Computed values

LiTiZnGa (space group Pmmm, No. 47), at the lattice parameters of MgTiZnGa
functional: r2SCAN+D3(BJ)-ATM
density of states within about 0.2 eV of the Fermi energy: 0.543 states/eV per atom
average Fermi velocity: 4.007 10⁵ m/s

C15 TaV2, -1% uniaxial deformation along [110]
functional: mBEEF
density of states within about 0.2 eV of the Fermi energy: 1.429 states/eV per atom
energy difference ΔE with respect to the unstrained lattice: 0.298 meV per atom
axial stress under uniaxial loading (tensile positive): -1.076 GPa

SrTi2N3 (space group Immm, No. 71)
functional: TM
density of states within about 0.2 eV of the Fermi energy: 0.349 states/eV per atom

HfZr2Ag (space group P4/mmm, No. 123)
functional: LDA
density of states within about 0.2 eV of the Fermi energy: 0.734 states/eV per atom
average Fermi velocity: 2.983 10⁵ m/s

Ta5TiC3 (space group P3m1, No. 156)
functional: r2SCAN-L
density of states within about 0.2 eV of the Fermi energy: 0.441 states/eV per atom

La2TeS (space group P63/mmc, No. 194)
functional: BEEF-vdW
density of states within about 0.2 eV of the Fermi energy: 0.429 states/eV per atom

Li3Zn (space group P63/mmc, No. 194)
functional: r2SCAN
density of states within about 0.2 eV of the Fermi energy: 0.365 states/eV per atom

Nb5Pt3 (space group Cmmm, No. 65)
functional: r2SCAN
density of states within about 0.2 eV of the Fermi energy: 0.719 states/eV per atom

MnCo3 (space group Pm-3m, No. 221)
functional: r2SCAN+SOC
density of states within about 0.2 eV of the Fermi energy: 0.744 states/eV per atom
maximum spin magnetic moment on a single atom: 3.547 μB
maximum absolute local orbital moment: 0.081 μB
observed: Co0.75Mn0.25 (alloy, Fm-3m): ordered moment = 0.6 μB (for Co, average moment)

Hf2RuN (space group Immm, No. 71)
functional: PBEsol
density of states within about 0.2 eV of the Fermi energy: 0.798 states/eV per atom
average Fermi velocity: 2.873 10⁵ m/s
G_Hill: 80.71 GPa
E_VRH: 210.2 GPa
Poisson's ratio (Hill): 0.302
polycrystalline P-wave velocity: 4.705 km s⁻¹

ScZrZn (space group P4/nmm, No. 129), at the lattice parameters of ScZrAl
functional: mBEEF
density of states within about 0.2 eV of the Fermi energy: 1.087 states/eV per atom

TaRuSi (space group Cmcm, No. 63)
functional: r2SCAN+rVV10
density of states within about 0.2 eV of the Fermi energy: 0.559 states/eV per atom

Zn2LaS3 (space group P-3m1, No. 164)
functional: HSE06
density of states within about 0.2 eV of the Fermi energy: 0.267 states/eV per atom
G_Hill: 33.02 GPa
E_VRH: 87.14 GPa
stiffness matrix element C11: 118.4 GPa
stiffness matrix element C12: 61.12 GPa
stiffness matrix element C13: 52.61 GPa

MgHfZrZn (space group P4mm, No. 99)
functional: r2SCAN
density of states within about 0.2 eV of the Fermi energy: 0.690 states/eV per atom
intraband plasma frequency ωp (isotropic average): 3.994 eV
ωp (basal plane): 4.033 eV
ħω_p,c: 3.916 eV
product of resistivity and electron mean free path, averaged over directions: 15.09 10⁻¹⁶ Ω m²
resistivity–mean free path product in the basal plane: 15.13 10⁻¹⁶ Ω m²

AuCuZnAl (space group P4mm, No. 99)
functional: SCAN
density of states within about 0.2 eV of the Fermi energy: 0.220 states/eV per atom
average Fermi velocity: 10.74 10⁵ m/s

AlNb2Ru3 (space group P4/mmm, No. 123)
functional: BEEF-vdW
density of states within about 0.2 eV of the Fermi energy: 0.905 states/eV per atom

Nb2C (space group P-3m1, No. 164)
functional: PBEsol
density of states within about 0.2 eV of the Fermi energy: 0.491 states/eV per atom
average Fermi velocity: 2.945 10⁵ m/s

YAg2Ga2 (space group I4/mmm, No. 139)
functional: PBEsol
density of states within about 0.2 eV of the Fermi energy: 0.525 states/eV per atom
G_Hill: 29.10 GPa
E_VRH: 79.20 GPa
stiffness matrix element C11: 116.1 GPa
stiffness matrix element C12: 74.79 GPa
stiffness matrix element C13: 86.46 GPa

RbMoSeO6 (space group P312, No. 149), +3% axial strain along [11-20] at fixed cross-section
functional: OFR2
density of states within about 0.2 eV of the Fermi energy: 0.193 states/eV per atom
energy difference ΔE with respect to the unstrained lattice: 5.852 meV per atom
axial stress under uniaxial loading (tensile positive): 4.565 GPa

Co2LiSn (space group Fm-3m, No. 225)
functional: HSE12s
remark: doubtful: a missing or small moment may come from starting with too little spin, or none
density of states within about 0.2 eV of the Fermi energy: 0.266 states/eV per atom
G_Hill: 88.54 GPa
E_VRH: 219.5 GPa
stiffness matrix element C11: 221.2 GPa
stiffness matrix element C12: 100.0 GPa
stiffness matrix element C44: 114.2 GPa

B2 FeV, ε_biax = -3% in the (001) plane, all other strains zero
functional: r2SCAN+SOC
remark: doubtful
density of states within about 0.2 eV of the Fermi energy: 0.891 states/eV per atom
maximum spin magnetic moment on a single atom: 2.095 μB
maximum absolute local orbital moment: 0.034 μB
observed: unstrained FeV (Pm-3m): ordered moment = 0.9 μB (for Fe, ordered alloy, sublattice average, slight atomic disorder, neutron diffraction)

PdNiSi (space group P4/nmm, No. 129)
functional: r2SCAN+rVV10
density of states within about 0.2 eV of the Fermi energy: 0.130 states/eV per atom

A15 V3Ir (space group Pm-3n), +1.5% uniaxial strain along [001]
functional: HSE06
density of states within about 0.2 eV of the Fermi energy: 0.341 states/eV per atom
energy difference ΔE with respect to the unstrained lattice: 4.202 meV per atom
axial stress under uniaxial loading (tensile positive): 6.764 GPa

Ag8Al (space group I4/mmm, No. 139), biaxial ε∥ = +1.5%, (110) plane
functional: HISS
density of states within about 0.2 eV of the Fermi energy: 0.232 states/eV per atom
energy difference ΔE with respect to the unstrained lattice: 2.333 meV per atom
average in-plane stress (tensile positive): 1.222 GPa